{"compound": "LiAgP2S6", "space_group": "C2", "method": "DFT-PBEsol", "energy of formation [eV/atom]": -0.39}
{"compound": "AlB2P3", "space_group": "P-6m2", "method": "PBE+D3(BJ)", "density of states within about 0.4 eV of the Fermi level [states/eV per atom]": 0.242}
{"compound": "tantalum nitride TaN", "space_group": "P63/mmc", "method": "LAK", "remark": "doubtful: it includes the strain energy of another functional's geometry", "energy of formation [eV/atom]": -0.92, "lab value": "TaN (hexagonal): formation enthalpy -251 kJ/mol (298 K)"}
{"compound": "titanium chromium nitride Ti2CrN3", "space_group": "P-3m1", "system": "in the Ti2MoN3 lattice", "method": "AM05", "calculated band gap [eV]": 0.00}
{"compound": "HfZrIr6B", "space_group": "P4mm", "method": "DFT-PBE", "lattice constant a [Å]": 4.099, "lattice constant c [Å]": 8.002, "density [g/cm³]": 17.71, "mean distance to the nearest neighbour [Å]": 2.389}
{"compound": "TaSiC2", "space_group": "P63mc", "method": "DFT-PBEsol", "lattice constant a [Å]": 3.188, "lattice constant c [Å]": 11.04, "density [g/cm³]": 7.967, "mean distance to the nearest neighbour [Å]": 1.954}
{"compound": "iron cobalt sulfide FeCoS2", "space_group": "Imm2", "method": "MACE-MPA-0 (machine-learned potential)", "lowest optical phonon at the zone centre (negative if imaginary) [cm⁻¹]": -96.62}
{"compound": "FeTaO2S2", "space_group": "P2/m", "method": "LAK", "net moment [μB/atom]": 0.00}
{"compound": "HgMg2SeTe2", "space_group": "P3m1", "method": "HSE06@PBE", "calculated smallest direct gap [eV]": 1.181}
{"compound": "ordered Sc0.5In0.5N", "space_group": "Cm", "system": "uniaxial strain ε = -1.2% along [100]", "method": "DFT-PBEsol", "energy relative to the unstrained cell [meV/atom]": 1.440, "uniaxial stress, positive in tension [GPa]": -3.132}
{"compound": "K2TaNbO6", "space_group": "Fm-3m", "method": "DFT-r2SCAN", "calculated smallest direct gap [eV]": 2.236}
{"compound": "CuMnP", "space_group": "P4/nmm", "system": "+2.4% uniaxial strain along [100]", "method": "WC", "net moment [μB/atom]": 0.00}
{"compound": "ordered InTe0.5S0.5", "space_group": "Fmmm", "system": "under biaxial strain of +0.8% in the (001) plane", "method": "DFT-r2SCAN", "calculated band gap [eV]": 0.21}
{"compound": "Si5C4Ge", "space_group": "R3m", "system": "at 7.5 GPa", "method": "DFT-PBEsol", "change in volume [%]": -4.260}
{"compound": "tin tungsten oxide SnWO5", "space_group": "Pmn21", "system": "at p = 6 GPa", "method": "DFT-PBEsol", "calculated smallest direct gap [eV]": 1.047}
{"compound": "tetragonal BaTiO3", "system": "under biaxial strain of -1% in the (001) plane", "method": "PET-OMAD-S (machine-learned potential)", "energy relative to the unstrained cell [meV/atom]": 2.219, "mean in-plane stress, positive in tension [GPa]": -2.777}
{"compound": "CaMgGe", "space_group": "F-43m", "system": "-3% biaxial strain in the (111) plane", "method": "DFT-r2SCAN", "energy relative to the unstrained cell [meV/atom]": 13.53, "mean in-plane stress, positive in tension [GPa]": -2.772}
{"compound": "Mo3Pd intermetallic", "space_group": "Pm-3m", "method": "DFT-PBEsol", "Poisson's ratio (Hill average)": 0.321, "longitudinal speed of sound in a polycrystal [km/s]": 6.155, "transverse speed of sound in a polycrystal [km/s]": 3.162, "elastic Debye temperature [K]": 427.5}
{"compound": "Cs2GeF6", "space_group": "Fm-3m", "method": "PBE+D3(BJ)", "volume [Å³/atom]": 20.8, "lab value": "volume 20.18 Å³/atom (diffraction)"}
{"compound": "LaPd2Ga3 intermetallic", "space_group": "P6/mmm", "system": "(10-10) plane strained biaxially by +2.4%, remaining dimensions unchanged", "method": "LAK", "density of states within about 0.2 eV of the Fermi level [states/eV per atom]": 0.385}
{"compound": "Ba2FeTaO6", "space_group": "P4/mmm", "system": "-1.5% uniaxial strain along [110]", "method": "DFT-r2SCAN", "remark": "not the ground state", "density of states within about 0.2 eV of the Fermi level [states/eV per atom]": 0.156, "spin polarisation near the Fermi level [%]": -71.25, "largest spin moment on one atom [μB]": 3.983, "energy relative to the unstrained cell [meV/atom]": 2.675, "uniaxial stress, positive in tension [GPa]": -4.081}
{"compound": "ScBN2", "space_group": "P3m1", "method": "DFT-PBE", "remark": "without LO-TO splitting", "top optical phonon [cm-1]": 1062}
{"compound": "In4GaAs5", "space_group": "R3m", "system": "at 2 GPa", "method": "DFT-PBEsol", "lattice constant a [Å]": 4.203, "lattice constant c [Å]": 51.54, "density [g/cm³]": 5.709, "mean distance to the nearest neighbour [Å]": 2.552, "shortest distance from Ga to its first shell of neighbours [Å]": 2.431, "longest distance from Ga to its first shell of neighbours [Å]": 2.526}
{"compound": "Ga6ScInN8", "space_group": "R-3m", "method": "SevenNet-0+D3(BJ) (machine-learned potential)", "elastic constant C44 [GPa]": 85.74, "Poisson's ratio (Hill average)": 0.319, "longitudinal speed of sound in a polycrystal [km/s]": 6.706, "transverse speed of sound in a polycrystal [km/s]": 3.457, "elastic Debye temperature [K]": 532.4}
{"compound": "ordered PbS0.75Se0.125Te0.125", "space_group": "R-3m", "method": "SCAN", "volume [Å³/atom]": 27.5}
{"compound": "Co9Cu5", "space_group": "P3m1", "method": "DFT-r2SCAN", "net moment [μB/atom]": 1.13}
{"compound": "yttrium scandium nitride YScN2", "space_group": "P-3m1", "method": "DFT-HSE06", "remark": "doubtful: the step to a band edge, which was taken from another method's bands, may not hold here", "calculated band gap [eV]": 0.82}
{"compound": "ordered Sn0.375Ge0.375Si0.25", "space_group": "P3m1", "system": "under biaxial strain of -1% in the (11-20) plane", "method": "DFT-PBE", "density of states within about 0.2 eV of the Fermi level [states/eV per atom]": 0.067}
{"compound": "PtAg3Sn4 intermetallic", "space_group": "P2/m", "method": "DFT (LDA)", "energy of formation [eV/atom]": -0.10}
{"compound": "Ca2Mg2OF6", "space_group": "Pmmn", "system": "-1% biaxial strain in the (001) plane", "method": "MACE-MPA-0 (machine-learned potential)", "volume [Å³/atom]": 12.8}
{"compound": "VPtSSe3", "space_group": "P3m1", "system": "+1.5% shear strain between [1-100] and [0001]", "method": "PBE+D3(BJ)", "mean distance to the nearest neighbour [Å]": 2.469, "shortest distance from Se to its first shell of neighbours [Å]": 2.487, "longest distance from Se to its first shell of neighbours [Å]": 2.554}
{"compound": "SiO2", "space_group": "Cmce", "system": "+0.5% uniaxial strain along [010]", "method": "non-SCC DFTB (tight binding)", "volume [Å³/atom]": 16.5, "lab value": "unstrained SiO2 (P3221): volume 13.03 Å³/atom (diffraction)"}